MoPd6Au (space group P4/mmm) was studied in DFT (r2SCAN) (remark: metallic, and in good metals electrons carry most of the heat), where its Pugh's ratio B/G equals 2.61, its longitudinal wave velocity equals 4.80 km/s, its shear wave velocity equals 2.42 km/s, its average speed of sound equals 2.71 km/s, its Debye temperature equals 326 K and its minimum lattice thermal conductivity κ_min equals 0.87 W m-1 K-1.
Within r2SCAN+rVV10, CaAgBiTe3 (space group P21/m) is found to have a Pugh's ratio B/G of 2.84, a longitudinal wave velocity of 2.93 km/s, a shear wave velocity of 1.43 km/s, an average speed of sound of 1.61 km/s, a Debye temperature of 153 K and a minimum lattice thermal conductivity κ_min of 0.33 W m-1 K-1.
La2Zn4Ga3Sn (space group P-4m2) was studied in DFT (r2SCAN) (remark: metallic, and in good metals electrons carry most of the heat), where its Pugh's ratio B/G equals 2.09, its longitudinal wave velocity equals 4.19 km/s, its shear wave velocity equals 2.26 km/s, its average speed of sound equals 2.53 km/s, its Debye temperature equals 275 K and its minimum lattice thermal conductivity κ_min equals 0.65 W m-1 K-1.
V2CrGa (space group Ama2) was studied in DFT (r2SCAN) (remark: metallic, and in good metals electrons carry most of the heat), where its Pugh's ratio B/G equals 1.37, its longitudinal wave velocity equals 5.85 km/s, its shear wave velocity equals 3.55 km/s, its average speed of sound equals 3.93 km/s, its Debye temperature equals 486 K and its minimum lattice thermal conductivity κ_min equals 1.2 W m-1 K-1.
SrPdSn2 (space group Cmcm) was studied in DFT (r2SCAN) (remark: metallic, and in good metals electrons carry most of the heat), where its Pugh's ratio B/G equals 2.50, its longitudinal wave velocity equals 3.46 km/s, its shear wave velocity equals 1.77 km/s, its average speed of sound equals 1.98 km/s, its Debye temperature equals 200 K and its minimum lattice thermal conductivity κ_min equals 0.45 W m-1 K-1.
YW3B4 (space group Pmm2) was studied in DFT (r2SCAN) (remark: metallic, and in good metals electrons carry most of the heat), where its Pugh's ratio B/G equals 1.47, its longitudinal wave velocity equals 6.05 km/s, its shear wave velocity equals 3.61 km/s, its average speed of sound equals 4.00 km/s, its Debye temperature equals 523 K and its minimum lattice thermal conductivity κ_min equals 1.4 W m-1 K-1.
Within DFT (r2SCAN), epsilon-FeSi is found to have a Pugh's ratio B/G of 1.47, a longitudinal wave velocity of 7.70 km/s, a shear wave velocity of 4.60 km/s, an average speed of sound of 5.09 km/s, a Debye temperature of 682 K and a minimum lattice thermal conductivity κ_min of 1.9 W m-1 K-1. Experiment gives it a Debye temperature of 680 K (B20, from elastic constants).
Ba2Ni2Au (space group Immm) was studied in DFT (r2SCAN) (remark: metallic, and in good metals electrons carry most of the heat), where its Pugh's ratio B/G equals 2.16, its longitudinal wave velocity equals 2.42 km/s, its shear wave velocity equals 1.29 km/s, its average speed of sound equals 1.44 km/s, its Debye temperature equals 148 K and its minimum lattice thermal conductivity κ_min equals 0.33 W m-1 K-1.
Within DFT (r2SCAN), IrPd3Ga4 (space group R3) (remark: metallic, and in good metals electrons carry most of the heat) is found to have a Pugh's ratio B/G of 3.09, a longitudinal wave velocity of 4.61 km/s, a shear wave velocity of 2.20 km/s, an average speed of sound of 2.47 km/s, a Debye temperature of 301 K and a minimum lattice thermal conductivity κ_min of 0.84 W m-1 K-1.
CoRh2Pt (space group P4/mmm) was studied in DFT (r2SCAN) (remark: metallic, and in good metals electrons carry most of the heat), where its Pugh's ratio B/G equals 1.99, its longitudinal wave velocity equals 5.44 km/s, its shear wave velocity equals 2.99 km/s, its average speed of sound equals 3.33 km/s, its Debye temperature equals 415 K and its minimum lattice thermal conductivity κ_min equals 1.1 W m-1 K-1.
C14H12F2MgO6 (space group P21/c) was studied in r2SCAN+rVV10, where its Pugh's ratio B/G equals 2.47, its longitudinal wave velocity equals 4.08 km/s, its shear wave velocity equals 2.09 km/s, its average speed of sound equals 2.34 km/s, its Debye temperature equals 326 K and its minimum lattice thermal conductivity κ_min equals 1.0 W m-1 K-1.
Within DFT (r2SCAN), YPd4AuAl2 (space group I4/mmm) (remark: metallic, and in good metals electrons carry most of the heat) is found to have a Pugh's ratio B/G of 2.54, a longitudinal wave velocity of 4.73 km/s, a shear wave velocity of 2.40 km/s, an average speed of sound of 2.69 km/s, a Debye temperature of 318 K and a minimum lattice thermal conductivity κ_min of 0.83 W m-1 K-1.
Al10Ge2O19 (space group Cmc21) was studied in DFT (r2SCAN), where its Pugh's ratio B/G equals 2.03, its longitudinal wave velocity equals 8.70 km/s, its shear wave velocity equals 4.75 km/s, its average speed of sound equals 5.29 km/s, its Debye temperature equals 704 K and its minimum lattice thermal conductivity κ_min equals 2.0 W m-1 K-1.
C12H8Ag2N4 (space group C2/c) was studied in r2SCAN+rVV10, where its Pugh's ratio B/G equals 3.03, its longitudinal wave velocity equals 4.51 km/s, its shear wave velocity equals 2.16 km/s, its average speed of sound equals 2.43 km/s, its Debye temperature equals 335 K and its minimum lattice thermal conductivity κ_min equals 1.1 W m-1 K-1.
Within DFT (r2SCAN), Ti2WAu (space group P4/mmm) (remark: metallic, and in good metals electrons carry most of the heat) is found to have a Pugh's ratio B/G of 3.25, a longitudinal wave velocity of 4.54 km/s, a shear wave velocity of 2.12 km/s, an average speed of sound of 2.39 km/s, a Debye temperature of 280 K and a minimum lattice thermal conductivity κ_min of 0.76 W m-1 K-1.
Within DFT (r2SCAN), type-I clathrate Si (space group Pm-3n) is found to have a Pugh's ratio B/G of 1.65, a longitudinal wave velocity of 8.56 km/s, a shear wave velocity of 4.96 km/s, an average speed of sound of 5.51 km/s, a Debye temperature of 577 K and a minimum lattice thermal conductivity κ_min of 1.3 W m-1 K-1. In experiments on Si (Fd-3m), the longitudinal speed of sound is 9.04 km/s, the transverse speed of sound is 5.33 km/s and the Debye temperature is 645 K (compiled low-temperature limit).
C10H19Br2N3 (space group P21) was studied in r2SCAN+rVV10, where its Pugh's ratio B/G equals 3.02, its longitudinal wave velocity equals 3.28 km/s, its shear wave velocity equals 1.57 km/s, its average speed of sound equals 1.77 km/s, its Debye temperature equals 244 K and its minimum lattice thermal conductivity κ_min equals 0.77 W m-1 K-1.
Y2InBi (space group Cmcm) was studied in r2SCAN+rVV10 (remark: metallic, and in good metals electrons carry most of the heat), where its Pugh's ratio B/G equals 1.74, its longitudinal wave velocity equals 3.89 km/s, its shear wave velocity equals 2.22 km/s, its average speed of sound equals 2.46 km/s, its Debye temperature equals 237 K and its minimum lattice thermal conductivity κ_min equals 0.48 W m-1 K-1.
Within DFT (r2SCAN), La2Ni2Ge (space group C2/c) (remark: metallic, and in good metals electrons carry most of the heat) is found to have a Pugh's ratio B/G of 2.91, a longitudinal wave velocity of 3.97 km/s, a shear wave velocity of 1.93 km/s, an average speed of sound of 2.17 km/s, a Debye temperature of 237 K and a minimum lattice thermal conductivity κ_min of 0.59 W m-1 K-1.
Sc2O3 (space group R-3) was studied in DFT (r2SCAN), where its Pugh's ratio B/G equals 1.75, its longitudinal wave velocity equals 8.49 km/s, its shear wave velocity equals 4.83 km/s, its average speed of sound equals 5.37 km/s, its Debye temperature equals 693 K and its minimum lattice thermal conductivity κ_min equals 1.9 W m-1 K-1. As measured, Sc2O3 (Ia-3) has a longitudinal speed of sound of 8.803 km/s (polycrystal, 99.8% dense, ultrasonic pulse-echo) and a transverse speed of sound of 4.8 km/s (at room temperature, by ultrasonic pulse-echo, on a polycrystal).
ZrCoRu2B (space group P4/mmm) was studied in DFT (r2SCAN) (remark: metallic, and in good metals electrons carry most of the heat), where its Pugh's ratio B/G equals 1.78, its longitudinal wave velocity equals 6.54 km/s, its shear wave velocity equals 3.71 km/s, its average speed of sound equals 4.12 km/s, its Debye temperature equals 520 K and its minimum lattice thermal conductivity κ_min equals 1.4 W m-1 K-1.
La6SnSb2Te3 (space group C2/m) was studied in r2SCAN+rVV10 (remark: metallic, and in good metals electrons carry most of the heat), where its Pugh's ratio B/G equals 1.81, its longitudinal wave velocity equals 3.95 km/s, its shear wave velocity equals 2.23 km/s, its average speed of sound equals 2.48 km/s, its Debye temperature equals 226 K and its minimum lattice thermal conductivity κ_min equals 0.44 W m-1 K-1.
Within DFT (r2SCAN), Mg2AgGa2 (space group P4/mbm) (remark: metallic, and in good metals electrons carry most of the heat) is found to have a Pugh's ratio B/G of 2.41, a longitudinal wave velocity of 4.40 km/s, a shear wave velocity of 2.27 km/s, an average speed of sound of 2.55 km/s, a Debye temperature of 285 K and a minimum lattice thermal conductivity κ_min of 0.70 W m-1 K-1.
Within DFT (r2SCAN), Zr8Pd3Ag (space group P4/mmm) (remark: metallic, and in good metals electrons carry most of the heat) is found to have a Pugh's ratio B/G of 2.55, a longitudinal wave velocity of 4.89 km/s, a shear wave velocity of 2.48 km/s, an average speed of sound of 2.78 km/s, a Debye temperature of 304 K and a minimum lattice thermal conductivity κ_min of 0.74 W m-1 K-1.
Within DFT (r2SCAN), Ca3Pd3Cu (space group Cmcm) (remark: metallic, and in good metals electrons carry most of the heat) is found to have a Pugh's ratio B/G of 2.64, a longitudinal wave velocity of 4.19 km/s, a shear wave velocity of 2.11 km/s, an average speed of sound of 2.36 km/s, a Debye temperature of 253 K and a minimum lattice thermal conductivity κ_min of 0.60 W m-1 K-1.
BaAgIn3 (space group Cmcm) was studied in DFT (r2SCAN) (remark: metallic, and in good metals electrons carry most of the heat), where its Pugh's ratio B/G equals 2.17, its longitudinal wave velocity equals 3.29 km/s, its shear wave velocity equals 1.76 km/s, its average speed of sound equals 1.96 km/s, its Debye temperature equals 192 K and its minimum lattice thermal conductivity κ_min equals 0.41 W m-1 K-1.
Ti6AuSb (space group Pm-3) was studied in DFT (r2SCAN) (remark: metallic, and in good metals electrons carry most of the heat), where its Pugh's ratio B/G equals 1.71, its longitudinal wave velocity equals 5.56 km/s, its shear wave velocity equals 3.19 km/s, its average speed of sound equals 3.54 km/s, its Debye temperature equals 410 K and its minimum lattice thermal conductivity κ_min equals 1.0 W m-1 K-1.
Within DFT (r2SCAN), Cs2H2P2O7 (space group C2/c) is found to have a Pugh's ratio B/G of 2.50, a longitudinal wave velocity of 3.27 km/s, a shear wave velocity of 1.67 km/s, an average speed of sound of 1.87 km/s, a Debye temperature of 222 K and a minimum lattice thermal conductivity κ_min of 0.58 W m-1 K-1.
CuAu2Sn4 (space group C2/m) was studied in DFT (r2SCAN) (remark: metallic, and in good metals electrons carry most of the heat), where its Pugh's ratio B/G equals 2.65, its longitudinal wave velocity equals 3.36 km/s, its shear wave velocity equals 1.68 km/s, its average speed of sound equals 1.89 km/s, its Debye temperature equals 199 K and its minimum lattice thermal conductivity κ_min equals 0.47 W m-1 K-1.
La4Al2O9 (space group P21/c) was studied in DFT (r2SCAN), where its Pugh's ratio B/G equals 2.12, its longitudinal wave velocity equals 6.05 km/s, its shear wave velocity equals 3.25 km/s, its average speed of sound equals 3.63 km/s, its Debye temperature equals 431 K and its minimum lattice thermal conductivity κ_min equals 1.1 W m-1 K-1.
Within DFT (r2SCAN), Sr2Sc2Sn2O (space group I4/mmm) (remark: metallic, and in good metals electrons carry most of the heat) is found to have a Pugh's ratio B/G of 1.40, a longitudinal wave velocity of 4.74 km/s, a shear wave velocity of 2.87 km/s, an average speed of sound of 3.17 km/s, a Debye temperature of 321 K and a minimum lattice thermal conductivity κ_min of 0.68 W m-1 K-1.
Within DFT (r2SCAN), BaCo2Ga2 (space group Fddd) (remark: metallic, and in good metals electrons carry most of the heat) is found to have a Pugh's ratio B/G of 2.80, a longitudinal wave velocity of 3.58 km/s, a shear wave velocity of 1.76 km/s, an average speed of sound of 1.98 km/s, a Debye temperature of 216 K and a minimum lattice thermal conductivity κ_min of 0.53 W m-1 K-1.